## B4PAs2Sb (Pmm2, No. 25), under biaxial strain of +1% in the (100) plane
GFN1-xTB (tight binding) results
energy relative to the unstrained cell: 2.987 meV/atom
mean in-plane stress, positive in tension: 3.450 GPa

## InNiRhHg (F-43m, No. 216), same cell size and shape as MgRhNiIn
MACE-MPA-0 (machine-learned potential) results
lowest optical phonon at the zone centre (negative if imaginary): 140.3 cm⁻¹

## AlGdO3 (R-3c, No. 167)
r²SCAN results
largest spin moment on one atom: 6.929 μB
observed: AlGdO3 (Pnma): ordered moment = 6.1 μB (for Gd, below 0.83 of the Néel temperature, neutron diffraction)

## CrW3 (Fm-3m, No. 225)
HSE results
volume: 14.8 Å³ per atom

## Fe2Pt5Ni (I4/mmm, No. 139), under biaxial strain of -3.6% in the (001) plane
DFT-LDA results
density of states within about 0.2 eV of the Fermi level: 1.228 states/eV per atom
spin polarisation near the Fermi level: -56.97 %
largest spin moment on one atom: 2.964 μB

## Zr4O2SbS (P-6m2, No. 187)
SevenNet-0 (machine-learned potential) results
volume: 15.8 Å³ per atom

## SnSrSSe (Pmm2, No. 25)
LMBJ results
hole mass (harmonic mean over directions): 0.205 m_e

## Ga2In2PAs3 (P3m1, No. 156)
HSE results
calculated smallest direct gap: 0.480 eV

## TiSiO4 (I-4), -1.5% biaxial strain in the (001) plane
r²SCAN results
volume: 19.9 Å³ per atom

## C2Si3Ge5 (R3m)
PET-OMAD-S (machine-learned potential) results
formation energy: 0.42 eV per atom

## ZnRb2I3Cl (Immm, No. 71)
DFT-LDA results
volume: 34.4 Å³ per atom

## GaIn2Sc3N6 (P3m1, No. 156)
LC-ωPBE results
calculated band gap: 7.30 eV

## AlIn2Sc2N5 (R-3m, No. 166)
GGA-PBEsol results
calculated band gap: 1.33 eV

## ScYNa2Se2S2 (P2/m, No. 10)
GGA-PBEsol results
formation energy: -1.74 eV per atom

## WTiCAs (P6_3mc, No. 186)
r2SCAN+SOC results
volume: 13.2 Å³ per atom

## delta-GaSe, -2% strain applied along the [11-20] axis
HSE06+D3(BJ) results
calculated smallest direct gap: 2.066 eV
observed: GaSe (P63mc): band gap = 3.5 eV (film, 1 layer, 77 K, scanning tunnelling spectroscopy)

## Fe3Co2 (C2/m, No. 12), under biaxial strain of +2.4% in the (001) plane
PBEsol+DMFT results
largest lasting moment of a d shell in the paramagnet: 2.208 μB
largest instantaneous moment of a d shell: 2.580 μB

## Au2Sr2SSeF2 (P4mm, No. 99)
EV93 results
electron effective mass: 0.36 electron masses

## Zn3CdO4 (P-4m2, No. 115)
MACE-MPA-0 (machine-learned potential) results
shear modulus (Hill average): 32.34 GPa
Young's modulus (Hill average): 88.68 GPa
elastic constant C11: 176.4 GPa
elastic constant C12: 63.80 GPa
elastic constant C13: 103.2 GPa
elastic constant C33: 139.5 GPa

## Sb3GaS3Se3 (R3), on the lattice of In3GaS3Se3
SevenNet-l3i5 (machine-learned potential) results
lowest optical phonon at the zone centre (negative if imaginary): 32.98 cm⁻¹

## DyGeTe3 (P-31m, No. 162)
HSE06+D3(BJ) results
spin polarisation near the Fermi level: -84.26 %
largest spin moment on one atom: 4.756 μB

## Li2HgI4 (P-42m)
DFT-LDA results
lowest optical phonon at the zone centre (negative if imaginary): 31.51 cm⁻¹

## BiCa2I (R-3m, No. 166)
vdW-DF-cx results
hole mass (harmonic mean over directions): 0.376 m_e

## Ni10MoV (P-1, No. 2)
r²SCAN results
mean distance from Mo to its 12 nearest neighbours: 2.502 Å